Calculated properties

When LuZr3In2 (space group P-3m1) is calculated with DFT-HSE06, the bulk modulus K is 90 GPa.

We ran DFT (LDA) on AlLaTe₂ (space group Pm) (-3.6% uniaxial strain parallel to [001]) and found that its E(ε) − E(0) is 12.56 meV atom⁻¹ and its uniaxial stress σ (positive in tension) is -4.118 GPa.

We ran DFT-PBEsol on KInO2 (space group Pna21) (remark: doubtful) and found that its hole effective mass (harmonic mean over directions) is 1.795 mₑ.

When Al₄AsS₃ (space group I4/mmm) (+2.4% uniaxial strain parallel to [001]) is calculated with TM, the mean atomic volume is 17.1 Å3/atom.

When AuFr₂Cl₅ (space group P4/mmm) (constrained to the Fr₂CuCl₅ lattice) is calculated with DFT-HSE06 (remark: without LO-TO splitting), the highest optical phonon frequency at Γ is 289 cm⁻¹.

Experiment gives CaO (Fm-3m) a density of 3.4 g/cm³ (298 K) and a = 4.8 Å (cF8). We ran r2SCAN+rVV10 on B1 CaO and found that its theoretical density is 3.410 g cm⁻³, its average distance from each atom to its closest neighbor is 2.390 Å, its unit-cell parameter a is 4.780 Å and its mean bond length between the Ca site and its 4 nearest neighbours is 2.390 Å.

We ran DFT (LDA) on CdCaGe (space group P4/nmm) and found that its DOS within ~0.2 eV of EF is 0.233 states/eV per atom.

When K₂Fr₂OBr₂ (space group I4/mmm) (constrained to the Fr₂K₂OI₂ lattice) is calculated with r2SCAN+D3(BJ)-ATM, the lowest q = 0 optical phonon frequency ν_opt (minus sign if imaginary) is 27.22 cm⁻¹, the mean electronic dielectric constant ε∞ is 2.736 and the n∞ (orientational average) is 1.654.

When Ir₂Ti₂La (space group I4/mmm) is calculated with DFT-PBEsol, the basal-plane ρλ is 11.99 10⁻¹⁶ Ω m², the c-axis resistivity–mean free path product is 19.28 10⁻¹⁶ Ω m², the isotropic Poisson ratio (VRH) is 0.394, the polycrystalline longitudinal sound velocity is 4.265 km/s, the transverse wave speed cT in a polycrystalline solid is 1.782 km/s and the θD from the mean sound velocity is 222.9 K.

We ran DFT-PBEsol on HfIn₂CdO₆ (space group R3) and found that its theoretical minimum direct energy gap is 2.122 eV.

We ran DFT-r2SCAN on CaMg2Ga2 (space group I4/mmm) and found that its DOS within ~0.2 eV of EF is 0.459 states/eV per atom.

We ran DFT-PBEsol on In₃TeSeS (space group P3m1) (remark: doubtful) and found that its DOS within ~0.2 eV of EF is 0.432 states/eV per atom.

When Sc2Sn (space group I4/mmm) is calculated with PET-OMat-S (machine-learned potential) (remark: doubtful: it relaxed to a cell whose proportions differ from the given one's by over 8%), the mean atomic volume is 23.2 Å3/atom.

When In2Al3PAs4 (space group I-4m2) (at 8 GPa) is calculated with DFT-PBEsol (remark: doubtful), the mean electronic dielectric constant ε∞ is 10.18 and the n∞ (orientational average) is 3.191.

Experiment gives unstrained SnZnO3 (R3c) a = 5.262, c = 14.003 Å (powder). We ran DFT-r2SCAN on LiNbO3-type SnZnO₃ (space group R3c) (+0.75% uniaxial strain parallel to [0001]) and found that its unit-cell parameter a is 5.260 Å, its lattice constant c is 14.13 Å, its theoretical density is 6.832 g cm⁻³, its average distance from each atom to its closest neighbor is 2.003 Å, its shortest Sn–X distance (X in the first shell) is 2.045 Å and its maximum distance from Sn to its first-shell neighbors is 2.102 Å.

When AlPt₂Ge (space group Pmc2₁) is calculated with DFT-PBEsol, the DOS within ~0.4 eV of EF is 0.247 states/eV per atom, the polycrystalline shear modulus in the Voigt-Reuss-Hill approximation is 60.39 GPa, the VRH-averaged elastic modulus E is 161.8 GPa, the largest normal-mode wavenumber at the simulation cell's Brillouin-zone center is 353.4 cm⁻¹, the isotropic Poisson ratio (VRH) is 0.340 and the polycrystalline longitudinal sound velocity is 4.392 km/s.